Compound & Symmetry & Case & Functional & Remark & Computed E$_{gap}$ [eV] & measured \\
\hline
trigonal Mo$_4$SSe$_7$ & P3m1, no. 156 & -0.5% (0001) biaxial strain & GFN1-xTB (tight binding) & doubtful: it relaxed to a cell whose proportions differ from the given one's by over 8% & 0.61 & - \\
LaIn6 & P4/nbm & +3% uniaxial strain along [100], other dimensions held & PBEsol & - & 0.00 & - \\
tetragonal AlCoIrTa & P4mm, no. 99 & - & PBEsol & - & 0.00 & - \\
tetragonal SeSn$_2$Te & P4/mmm, no. 123 & +1.5% (100) biaxial strain & WC & - & 0.00 & - \\
Ta3Nb3Sn2 & R32 & on the lattice of Ta3Nb3Ge2 & PBE & - & 0.00 & - \\
hexagonal Pb$_3$Zn & P6$_3$/mmc, no. 194 & - & revPBE & - & 0.00 & - \\
Rb3Cl2Br & P-6m2 & +2.4% uniaxial strain along [0001] & r2SCAN & - & 4.59 & - \\
cubic GaSi$_3$ & Fm-3m, no. 225 & - & r2SCAN & - & 0.00 & - \\
tetragonal KO$_2$STa & P4/mmm, no. 123 & at a pressure of 5 GPa & LDA & - & 0.64 & - \\
monoclinic Ag$_2$BiO$_3$ & Pc, no. 7 & +2.25% shear deformation between [100] and [010] & HSE03 & - & 1.44 & unstrained Ag2BiO3 (orthorhombic Pnn2): band gap = 1.25 eV (ceramic, spectroscopic ellipsometry) \\
In2GaAlSb4 & Pmm2, No. 25 & - & PBE & doubtful: the gap is so narrow that the bands may be crossed or inverted & 0.05 & - \\
α-silicon nitride & P31c, no. 159 & -1% (0001) biaxial strain & HSE06@PBE & - & 6.29 & unstrained Si3N4 (P31c): optical gap = 5.6 eV (powder, diffuse reflectance edge) \\
molybdenum disulphide & - & two-dimensional (2D) nanosheet & RPBE & - & 1.54 & - \\
indium monosulfide & - & two-dimensional (2D) nanosheet, uniaxial ΔL/L$_0$ = -0.8% along the in-plane direction orthogonal to a shortest lattice vector & PBEsol+D3(BJ) & - & 1.69 & - \\
monoclinic Ge$_2$N$_8$SiSn$_3$ & Pm, no. 6 & -2% (001) biaxial strain & PBE0@PBE & - & 3.10 & - \\
hexagonal C$_2$SiTi & P6$_3$mc, no. 186 & +1.5% (0001) biaxial strain & mBJ & - & 1.31 & - \\